Simulation summary

According to G₀W₀@r2SCAN, BaPd2Ga in Pmmn, orthorhombic has a lifetime of electrons at 2 eV by G0W0 of 6.0 fs, an inelastic mean free path of electrons at 2 eV by G0W0 of 2.9 nm, an inelastic mean free path of electrons at 5 eV by G0W0 of 0.8 nm, a lifetime of holes at 2 eV by G0W0 of 12.5 fs and an inelastic mean free path of holes at 2 eV by G0W0 of 1.8 nm.
According to r2SCAN+U, Gd3CuO6 in P-1, triclinic has a highest vibration at Γ, without the longitudinal shift of 629 cm⁻¹, a share of the strongest infrared line in the strength of all of 20 %, a strength of the strongest infrared line of 1507 km/mol per formula unit, a strength per volume of all the infrared lines of 55.05 km/mol per Å³ and a frequency of the strongest infrared line of 313 cm⁻¹.
At the r2SCAN level, PbZrO4 in P21212, orthorhombic (no spin) shows a calculated band gap of 1.80 eV.
At the G₀W₀@r2SCAN level, Ca5Al2Bi6 in Pbam shows a narrowing of the bands at the Fermi level by G0W0 from r2SCAN of -10 %, an occupied bandwidth by G0W0 from r2SCAN of 4.24 eV and a quasiparticle weight Z at the Fermi level by G0W0 from r2SCAN of 0.703.
According to r2SCAN, OsGa in Pm-3m, cubic has a volume of 13.8 Å³/atom.
At the r2SCAN+rVV10 level, Bi3Se2S2 in C2/m, monoclinic shows a net moment of 0.00 μB/atom.
According to r2SCAN+rVV10, kesterite CZTS has a bulk modulus of 81 GPa. Experiment gives it a bulk modulus of 74 GPa (ordered kesterite, 300 K, high-pressure powder XRD).
At the r2SCAN+rVV10 level, the (110) surface of Cu2SiTe2Se in Cmc21 shows a surface energy of 0.43 J/m2.
At the r2SCAN level, Cs2RuO4 (cesium ruthenate) in Pnma, orthorhombic shows a largest atomic moment of 0.79 μB, a magnetisation of 0.00 T and a lead of parallel spins over the best other order of -2 meV per magnetic atom.
At the Meep, on r2SCAN with the gap of HSE06 level, Sr2VCl6 in P21/c shows a wire-grid extinction ratio at 365 nm of 0.0 dB and a wire-grid transmittance at 365 nm of 96 %.
According to r2SCAN+rVV10, Nd5Sb3 in P63/mcm (remark: 4f levels left out) has a calculated band gap of 0.00 eV.
According to r2SCAN+U, MnCr(PO4)2 in P21/m, monoclinic has a volume of 11.0 Å³/atom.
According to G₀W₀@r2SCAN, HfTe2 (hafnium ditelluride) in P-3m1, trigonal has a lifetime of electrons at 2 eV by G0W0 of 4.2 fs, an inelastic mean free path of electrons at 2 eV by G0W0 of 1.9 nm, an inelastic mean free path of electrons at 5 eV by G0W0 of 1.8 nm, a lifetime of holes at 2 eV by G0W0 of 7.5 fs and an inelastic mean free path of holes at 2 eV by G0W0 of 3.6 nm.
At the r2SCAN's bands fitted to HSE06's (with spin-orbit coupling) level, AgZnGaS3 in C2221 (temperature: 600, bands: hse06, carriers: holes, doping: 19) shows a band gap of the bands used, in HSE06 with spin-orbit coupling of 2.43 eV.
According to MPB, on r2SCAN with the gap of HSE06, CsGaPH in P3m1, trigonal has a least pitch of two waveguides at 1550 nm of 1549 nm.
According to r2SCAN, Ti3Al2(11-20) surface in R-3m, rhombohedral has a surface energy of 1.94 J/m2.
At the r2SCAN, with independent particles level, ZrAu in Cmcm, orthorhombic shows a film's extinction coefficient k at 365 nm of 2.16 and a film's refractive index n at 365 nm of 2.44.
At the r2SCAN level, Zr2Co12P7 in P-6, hexagonal shows a calculated band gap of 0.00 eV.
At the HSE06+D3 level, HfCl2 (hafnium dichloride) in R3m, rhombohedral shows a calculated band gap of 1.41 eV.
According to HSE06, Ca3Ag2Zn2P4 in P-3m1, trigonal has an energy of formation of -0.78 eV/atom.
According to HSE06, MgZn4Te5 in P3m1, trigonal has a lattice thermal conductivity in its best direction at 300 K by the Boltzmann equation in HSE06 of 11.60 W/(m K).
At the phonons alone in PBEsol, at 300 K level, Ti2ZnN in P63/mmc shows a mean free path of electrons at 300 K of 5.15 nm.
At the G₀W₀@r2SCAN level, Ba3WO6 in Fm-3m shows a calculated band gap by G0W0, as the ionisation rates use it of 4.52 eV, a holes' onset of fast impact ionisation by G0W0 of 9.7 eV and a lifetime of electrons 15 eV above the conduction bottom by G0W0 of 1.12 fs.
According to Boltzmann equation in r2SCAN+rVV10, Mg4CdS5 in R3m, rhombohedral has a share of the lattice thermal conductivity that is tunnelling between modes at 300 K by the Boltzmann equation in r2SCAN of 1.10 %, a ratio of the best direction's lattice thermal conductivity to the worst's at 300 K by the Boltzmann equation in r2SCAN of 3.83, a lattice thermal conductivity in its worst direction at 300 K by the Boltzmann equation in r2SCAN of 4.55 W/(m K), a mean width of the phonons, as a share of their frequency, at 300 K by the Boltzmann equation in r2SCAN of 0.87 % and a mean lattice thermal conductivity in r2SCAN with dispersion forces at 300 K of 13.1 W/(m K).